Calculated properties

Calculations on CdSnO3 [P21/m] (-2.25% uniaxial strain along [010]) with r2SCAN+D3(BJ) yield a strain energy of 4.447 meV per atom and a uniaxial normal stress (compression negative) of -4.318 GPa.
With DFT-PBEsol, we obtain for NbAuAl [P63/mmc] a frequency of the lowest Γ-point optical mode (negative values denote imaginary frequencies) of 70.39 cm^-1.
With DFT-PBEsol, we obtain for YAgSn [F-43m] a compression modulus of 79 GPa.
Calculations on CoGe [Pnma] with PBEsol+DMFT yield a long-time d-shell moment in the paramagnet (maximum over sites) of 0.215 μ_B, a maximum short-time (τ = 0) d-shell moment of 1.377 μ_B and a quasiparticle mass enhancement of 1.436.
With PET-MAD-S 1.6 (machine-learned potential), we obtain for Sc5C3N [P63mc] a Hill-averaged shear modulus GH of 54.10 GPa, a Young's modulus (Voigt–Reuss–Hill average) of 140.7 GPa, an elastic constant C11 of 173.5 GPa, an elastic constant C12 of 100.0 GPa, an elastic constant C13 of 78.96 GPa and an elastic constant C33 of 191.7 GPa.
Calculations on Ru3Zn [Pmmm] with DFT-PBEsol (remark: without LO-TO splitting) yield a highest Γ-point phonon frequency of 257 cm^-1.
When TiAu (Pmma) is measured, the ordered moment is 0.15 μB (orthorhombic Pmma, for Ti, neutron diffraction). Calculations on B19 TiAu [Pmma] with r2SCAN+SOC yield a largest single-site spin moment (m_max) of 0.885 μ_B and a max. abs. orbital moment on a single atom of 0.004 μ_B.
With evGW0@r2SCAN, we obtain for B5N3PAs [Imm2] (at 4 GPa) a calculated minimum direct band gap of 1.317 eV.
With HSEsol+SOC, we obtain for ordered LaTa0.5Nb1.5Au2 [C222] a D(E) averaged from about 0.2 eV below to about 0.2 eV above EF of 0.989 states/eV per atom.
With DFT-r2SCAN, we obtain for YTeI [P4/nmm] a mass density of 5.923 g/cm3, an average distance from each atom to its closest neighbor of 3.110 Å, an a of 4.841 Å, a length of lattice vector c of 8.216 Å and a mean distance between the iodine site and the 8 closest atoms of 3.334 Å.
With DFT-r2SCAN, we obtain for ordered Cs0.25Rb0.75O [C2] a volume per atom of 23.1 Å3/atom.
With DFT-r2SCAN, we obtain for ordered In0.5Ga0.25Al0.25N [P-42m] an a of 4.691 Å, a length of lattice vector c of 4.762 Å, a mass density of 6.059 g/cm3, an average distance from each atom to its closest neighbor of 1.980 Å, a shortest Al–neighbor distance in the first coordination shell of 1.914 Å and a distance from Al to its farthest first-shell neighbor of 1.914 Å.
With DFT-r2SCAN, we obtain for stannite Cu2CdSnS4 [I-42m] (at 1.5 GPa) a volume per atom of 20.8 Å3/atom.
Calculations on ordered In0.4Al0.6As0.6P0.4 [Imm2] with DFT-r2SCAN yield a frequency of the lowest Γ-point optical mode (negative values denote imaginary frequencies) of 56.40 cm^-1.
Calculations on ZnGa2SnO6 [P-3m1] with r2SCAN+D3(BJ) (remark: doubtful) yield a lattice thermal conductivity κL along c at 300 K of 2.698 W m-1 K-1.
With HSE03+SOC, we obtain for MoW2N6 [C222] (at 0.5 GPa) a calculated bandgap of 1.20 eV.
Calculations on Ca2IrGaN [P4/mmm] with vdW-DF-cx yield a frequency of the lowest Γ-point optical mode (negative values denote imaginary frequencies) of -42.37 cm^-1.
Calculations on TiCu2Ga [F-43m] with DFT-r2SCAN yield a heat of formation of -0.21 eV/atom.
When BeTe (F-43m) is measured, the smallest direct gap is 4.1 eV (298 K). With DSH, we obtain for BeTe [P42/mnm] a calculated minimum direct band gap of 3.217 eV.
With DFT-r2SCAN, we obtain for Sn2TaNbO7 [Cm] (+1% uniaxial strain along [001]) a volume per atom of 14.2 Å3/atom.
Calculations on ordered Mg0.5Zn1.5Ni [P6/mmm] with DFT-PBEsol yield a frequency of the lowest Γ-point optical mode (negative values denote imaginary frequencies) of 37.18 cm^-1.
With vdW-DF-C09, we obtain for RuO4 [I-42m] (at 6 GPa) (remark: without LO-TO splitting) a highest Γ-point phonon frequency of 965 cm^-1.
Calculations on Pr2CuNi3B4 [C222] with PET-OMat-S (machine-learned potential) yield a frequency of the lowest Γ-point optical mode (negative values denote imaginary frequencies) of 112.8 cm^-1.
With HSEsol, we obtain for B1 ZrN (+3% biaxial strain in the (111) plane, other dimensions held) a D(E) averaged from about 0.2 eV below to about 0.2 eV above EF of 0.293 states/eV per atom and a Fermi-surface average of vF of 11.35 10⁵ m/s.
Calculations on Cd2HgSeTe2 [Imm2] with PET-OMAD-S (machine-learned potential) yield a frequency of the lowest Γ-point optical mode (negative values denote imaginary frequencies) of 24.76 cm^-1, a directionally averaged lattice thermal conductivity κL at 300 K of 1.187 W m-1 K-1 and a lattice thermal conductivity (κxx + κyy + κzz)/3 at 300 K with one isotope per element of 1.192 W m-1 K-1.
Calculations on FePt5 [Cmmm] with DFT-PBEsol yield a net magnetization of 0.76 Bohr magnetons per atom.
With DFT-HSE06, we obtain for Cs2TiBr5I [I4mm] (remark: doubtful) a CBM effective mass of 2.25 m₀.
Calculations on Ba3Au2Cd2As4 [P-3m1] with DFT-r2SCAN yield a frequency of the lowest Γ-point optical mode (negative values denote imaginary frequencies) of 32.91 cm^-1.
Calculations on Nb2V4N3 [C2] with N12 yield a D(E) averaged from about 0.4 eV below to about 0.4 eV above EF of 0.621 states/eV per atom and a mixing enthalpy with respect to P-31m Nb2N and P-31m V2N of 56.61 meV per atom.
Calculations on ordered Ga0.75Al0.25Sb [P-43m] (at 2 GPa) with DFT-PBEsol yield a calculated minimum direct band gap of 0.487 eV.
Calculations on ordered Mg1.5Zn0.5GeO4 [R-3m] with DFT-r2SCAN yield a volume per atom of 10.1 Å3/atom.
With PET-OMAD-S (machine-learned potential), we obtain for Ba2HfO4 [I4/mmm] a volume per atom of 16.4 Å3/atom.